Computed values

Compound; Symmetry; Theory; V/N [Å³/atom]; experiment
Y4Hf3SnO14; R-3m; DFT-r2SCAN; 12.9; -
Rb2ClI; P4/mmm; DFT-PBEsol; 35.3; -
Hg2ZnTe2S; Cm; DFT-PBE; 30.7; -
Rh3CoNi2; R32; SevenNet-0 (machine-learned potential); 12.7; -
PbAl2SnO6; R3; DFT-r2SCAN; 10.9; -
CdZnO2; R3m; DFT-PBE; 14.5; -
Sn2SO3; R-3m; DFT-PBEsol; 16.5; -
AlInGa6As8; I-42m; DFT (LDA); 22.8; -
HfNbTiGeO8; P222; DFT-PBEsol; 10.0; -
Co3Ag; Pm-3m; MACE-MPA-0 (machine-learned potential); 12.6; -
LiZnP; F-43m; PBEsol+D3; 15.0; volume 16.08 Å³/atom (diffraction)
HfSSe; Cm; PBE+D3(BJ); 23.0; -
BaNbO3; Pm-3m; DFT (LDA); 13.2; volume 13.18 Å³/atom (diffraction)
LaFeSi; P4/nmm; DFT-r2SCAN; 20.1; -
SiGe3N4O2; P1; SevenNet-l3i5 (machine-learned potential); 13.6; -
Co3Fe2NiP4; Pmm2; DFT-PBE; 11.7; -
Nb3WO8; C2/m; DFT-r2SCAN; 11.6; -
In8Sb7As; Fmm2; PET-OMAD-S (machine-learned potential); 33.8; -
RbAsF6; R-3; DFT-PBE; 16.7; -
In2Al2As3Sb; Amm2; MACE-MPA-0 (machine-learned potential); 27.8; -
alpha-BeBr2; -; PBE+D3(BJ); 26.4; volume 26.77 Å³/atom (diffraction)
Sc3InAlN5; I4mm; DFT (LDA); 10.7; -
Ti4CN; I-4m2; DFT-PBEsol; 12.7; -
AuZn; R-3m; DFT-PBEsol; 15.6; AuZn (Pm-3m): volume 15.48 Å³/atom (diffraction)